Calculated properties

CaBi₂HfO₆ (R3, rhombohedral) (at 6 GPa) was studied in DFT-PBEsol, where its calculated smallest direct gap equals 3.151 eV.
Within DFT-PBEsol, BaCd₅ (P6/mmm, hexagonal) is found to have an elastic constant C44 of 25.37 GPa, a Drude plasma energy (mean over directions) of 5.048 eV, a Drude plasma energy (in the basal plane) of 4.715 eV, a Drude plasma energy (along c) of 5.655 eV, a resistivity times mean free path, ρλ (mean over directions) of 15.76 10⁻¹⁶ Ω m² and a resistivity times mean free path, ρλ (in the basal plane) of 17.52 10⁻¹⁶ Ω m².
Within PET-OMat-S (machine-learned potential), Ta₄GaGeC₂ (P6̄m2, hexagonal) is found to have a bulk modulus of 196 GPa.
Within DFT-r2SCAN, CaZrHf₂O₇ (C2, monoclinic) is found to have a mean electron mass of 0.52 electron masses.
BaYAgSe3 (Cmcm) was studied in DFT (LDA), where its volume equals 25.2 Å³ per atom. When it is measured, the volume is 26.36 Å³/atom (diffraction).
ZrRu₄Si₃ (P4/mmm, tetragonal) was studied in DFT-r2SCAN, where its volume equals 13.5 Å³ per atom.
Within BLYP, Na3YP2O8 (C2/m) (remark: doubtful: it includes the strain energy of another functional's geometry) is found to have an energy of formation of -2.64 eV per atom.
Within PET-OMat-S (machine-learned potential), InGa₃P₂As₂ (Pm, monoclinic) is found to have an energy of formation of -0.30 eV per atom.
W2Mo2Te5Se3 (Pm) was studied in rVV10 (remark: doubtful: two programs disagree under rVV10), where its mean electron mass equals 0.81 electron masses.
Within DFT-r2SCAN, Ti₂Nb₂N₃ (I4/mmm, tetragonal) is found to have a volume of 11.3 Å³ per atom.
α-FeSi₂ was studied in SG4, where its volume equals 12.2 Å³ per atom. Experimentally, FeSi2 (P4/mmm) has a volume of 12.47 Å³/atom (diffraction).
TaCuAl2 (P4/mmm) was studied in PET-OMAD-S (machine-learned potential), where its shear modulus (Hill average) equals 74.95 GPa, its Young's modulus (Hill average) equals 191.6 GPa, its elastic constant C11 equals 222.7 GPa, its elastic constant C12 equals 109.7 GPa, its elastic constant C13 equals 99.56 GPa and its elastic constant C33 equals 234.7 GPa.
Within DFT-r2SCAN, Mg3HgTe4 (P-43m) is found to have a density of 4.765 g/cm³, a mean distance to the nearest neighbour of 2.802 Å, a lattice constant a of 6.489 Å, a mean distance from Hg to its 4 nearest neighbours of 2.857 Å and a mean distance from Mg to its 4 nearest neighbours of 2.794 Å.
Within HSE12s, Zr4RuAlC2 (P-6m2) is found to have a density of states within about 0.2 eV of the Fermi level of 0.520 states/eV per atom.
Pd (+0.8% uniaxial strain parallel to [111]) was studied in DFT-HSE06, where its density of states within about 0.2 eV of the Fermi level equals 1.493 states/eV per atom, its mean Fermi velocity equals 3.754 10⁵ m/s, its energy relative to the unstrained cell equals 0.383 meV/atom and its uniaxial stress, positive in tension equals 1.075 GPa.
YZrIn₄ (F4̄3m, cubic) was studied in DFT (LDA), where its density of states within about 0.2 eV of the Fermi level equals 0.538 states/eV per atom.